Calculated properties

Q: What does r²SCAN, from the elastic constants give for zinc-blende ZnS?
A: The polycrystalline P-wave velocity VP is 5.55 km/s, the shear-wave speed in the polycrystal is 2.96 km/s and the Debye temperature θD calculated from elastic constants is 361 K.
In the lab, ZnS (F-43m) shows a longitudinal speed of sound of 5.51 km/s (β), a transverse speed of sound of 2.78 km/s (from the shear modulus and density) and a Debye temperature of 340 K (β (cubic), single crystal).

Task: estimate the r²SCAN+rVV10, from the elastic constants result for Ag2CdSiTe3Se [P1].
Answer: polycrystalline P-wave velocity VP 3.25 km/s, shear-wave speed in the polycrystal 1.52 km/s and Debye temperature θD calculated from elastic constants 164 K

Task: estimate the r²SCAN+rVV10, from the elastic constants result for Mg2ZnSeS2 [Cmc21].
Answer: polycrystalline P-wave velocity VP 5.42 km/s, shear-wave speed in the polycrystal 2.65 km/s and Debye temperature θD calculated from elastic constants 313 K

Q: What does r²SCAN, from the elastic constants give for Nd2Si2O7 [C2/m]?
A: The polycrystalline P-wave velocity VP is 6.15 km/s, the shear-wave speed in the polycrystal is 2.86 km/s and the Debye temperature θD calculated from elastic constants is 373 K.

Q: What does r²SCAN+U, from the elastic constants give for wolframite-type MnMoO4 [P2/c]?
A: The polycrystalline P-wave velocity VP is 5.92 km/s, the shear-wave speed in the polycrystal is 2.77 km/s and the Debye temperature θD calculated from elastic constants is 404 K.

Q: What does r²SCAN+U, from the elastic constants give for LiNiVO4 [Imma]?
A: The polycrystalline P-wave velocity VP is 7.34 km/s, the shear-wave speed in the polycrystal is 4.05 km/s and the Debye temperature θD calculated from elastic constants is 626 K.

Q: What does r²SCAN, from the elastic constants give for Mg2AsN3 [Cmc21]?
A: The polycrystalline P-wave velocity VP is 7.99 km/s, the shear-wave speed in the polycrystal is 4.50 km/s and the Debye temperature θD calculated from elastic constants is 649 K.

Task: estimate the r²SCAN+rVV10, from the elastic constants result for ScTeS [Cmcm].
Answer: polycrystalline P-wave velocity VP 4.36 km/s, shear-wave speed in the polycrystal 2.35 km/s and Debye temperature θD calculated from elastic constants 260 K